Calculated properties

Within DFT-r2SCAN, sodium lanthanum oxide (space group R-3m, no. 166) is found to have a frequency of the highest optical mode at q = 0 neglecting LO–TO splitting of 425 cm⁻¹, a wavenumber of the most intense Raman band in the 120–400 cm⁻¹ region of 288 cm⁻¹, a differential Raman cross-section per unit volume of the most intense peak between 120 and 400 cm⁻¹ of 300.7 10⁻⁹ per cm and steradian, a combined scattering efficiency of all Raman peaks from 120 to 400 cm⁻¹ (longitudinal optical phonons omitted) of 300.7 10⁻⁹ per cm and steradian and an area of the dominant Raman band in the 120–400 cm⁻¹ window normalised to the whole-spectrum area of 93 %.

In the lab, Rb6HgSe4 (P63mc) shows a density of 4.192 g/cm³ (hexagonal, X-ray density, X-ray diffraction). Within r²SCAN+rVV10, Rb6HgSe4 (space group P63mc) is found to have a mass per unit volume of 4.23 g/cm3, an energy relative to competing phases of -34 meV per atom and a crystal binding energy relative to isolated atoms of 2.68 eV per atom.

Within r²SCAN+D4, GaOF (space group P41212) is found to have a computed VBM–CBM gap of 3.77 eV.

Within DFT-r2SCAN, Tl2MgS2 (space group P-3m1) is found to have a magnetization M of 0.00 μ_B/atom.

vanadium antimonate (space group P21/m, no. 11) was studied in DFT-HSE06, where its computed minimum direct band gap equals 3.40 eV.

Ga2InAsTe3 (space group Cm, no. 8) (temperature: 300, bands: hse06, carriers: holes, doping: 19) was studied in r²SCAN's bands fitted to HSE06's (with spin-orbit coupling), where its bandgap of the input band structure (HSE06 with SOC) equals 1.26 eV.

Within DFT-r2SCAN, Ca3N (space group P-3m1) is found to have a mass per unit volume of 2.00 g/cm3, an energy relative to competing phases of 36 meV per atom, a crystal binding energy relative to isolated atoms of 3.40 eV per atom and a total DOS at the Fermi energy of 0.41 per eV per atom.

MgHBr (space group R-3m, no. 166) was studied in DFT-r2SCAN, where its formation energy equals -0.90 eV per atom.

As measured, ZrGeTe4 (Cmc21) has a volume of 29.04 Å³/atom (150 K, diffraction). Within r²SCAN+rVV10, ZrGeTe4 (space group Cmc21, no. 36) is found to have a volume of 30.0 A^3/atom.

spinel zinc gallium oxide (space group Fd-3m, no. 227) was studied in DFT-HSE06, where its computed VBM–CBM gap equals 4.46 eV.

Within phonons alone in r²SCAN, at 300 K, IrRhP (space group F-43m, no. 216) is found to have an electron MFP at 300 K from r²SCAN of 25.7 nm.

Within HSE06 with spin-orbit coupling, NiSiSe (space group Pca21, no. 29) is found to have a computed VBM–CBM gap of 0.34 eV.